Simulation summary

formula & symmetry & system & functional & remark & volume per atom [Å³/atom] & measured \\
\hline
Hf$_{2}$ZrSe$_{4}$Te$_{2}$ & No. 8 & P = 4 GPa & rev-vdW-DF2 & - & 24.2 & - \\
CdZn5S5Se & P3m1 & - & DFT (r2SCAN) & - & 21.0 & - \\
SnGeSSe$_{3}$ & No. 11 & under biaxial strain of +1.5% in the (100) plane & MACE-MPA-0+D3(BJ) (machine-learned potential) & - & 23.4 & - \\
Bi1 Cr1 Te2 & R$\bar{3}$m & - & SevenNet-l3i5 (machine-learned potential) & - & 29.6 & - \\
cubic GeTe & Fm-3m & - & HSEsol & - & 25.7 & volume 26.81 Å³/atom (diffraction) \\
Ca$_{2}$MnI$_{6}$ & No. 162 & - & r2SCAN+rVV10 & - & 38.3 & - \\
Ca$_{7}$Bi$_{3}$O$_{2}$ & No. 139 & under biaxial strain of +1.6% in the (001) plane & r2SCAN+D3(BJ) & - & 24.8 & - \\
C$_{4}$H$_{20}$Cl$_{6}$Ir$_{2}$O$_{6}$ & No. 2 & uniaxial [100] strain of -1.5% & r2SCAN+D3(BJ) & - & 10.9 & - \\
Mg$_{3}$Al$_{2}$SiO$_{8}$ & No. 8 & - & PET-MAD-S 1.6+D3(BJ) (machine-learned potential) & - & 9.8 & - \\
CrCo2Ge & Fm-3m & -4.5% biaxial strain in the (110) plane & MS2 & - & 10.8 & - \\
MnFe$_{3}$Co$_{3}$Pt & No. 25 & under biaxial strain of +1.6% in the (010) plane & DFT (PBEsol) & - & 11.8 & - \\
Rb$_{2}$NiCl$_{5}$ & No. 107 & - & DFT (LDA) & - & 25.8 & - \\
La$_{4}$PbAsTe$_{2}$ & No. 10 & - & MACE-MPA-0 (machine-learned potential) & - & 33.8 & - \\
Co$_{9}$B$_{2}$Ge$_{4}$ & No. 121 & uniaxial [001] strain of +3% & DFT (r2SCAN) & - & 10.8 & - \\
HgZn$_{4}$S$_{2}$Se$_{3}$ & No. 160 & under biaxial strain of -1.6% in the (10$\bar{1}$0) plane & hybrid DFT (HSE06) & - & 22.6 & - \\
MnFe$_{2}$Ni$_{2}$Ir$_{7}$ & No. 35 & - & HISS & doubtful & 13.6 & - \\
copper carbodiimide & No. 194 & - & PET-OMat-S (machine-learned potential) & - & 10.3 & CuCN2 (Cmcm): volume 10.86 Å³/atom (diffraction) \\
cubic perovskite BaNbO3 & Pm-3m & -0.5% biaxial strain in the (111) plane & DFT (PBEsol) & - & 13.5 & unstrained BaNbO3 (Pm-3m): volume 13.18 Å³/atom (diffraction) \\
PbSe & I4/mmm & - & DFT (LDA) & - & 28.8 & PbSe (Fm-3m): volume 28.67 Å³/atom (298 K, diffraction) \\
Ba$_{3}$Mg$_{3}$In$_{2}$Ga & No. 189 & under biaxial strain of +2% in the (11$\bar{2}$0) plane & HSE03 & - & 33.7 & - \\
KRhBr$_{6}$ & No. 148 & - & DFT (PBEsol) & - & 26.7 & - \\
Al$_{6}$O & No. 166 & - & DFT (PBEsol) & - & 21.4 & - \\
Mg2AlNbO6 & Fm-3m & - & SevenNet-l3i5 (machine-learned potential) & - & 11.2 & - \\
Mo2S3 & P21/m & +0.75% biaxial strain in the (001) plane & DFT (r2SCAN) & - & 16.8 & unstrained Mo2S3 (P21/m): volume 16.48 Å³/atom (diffraction) \\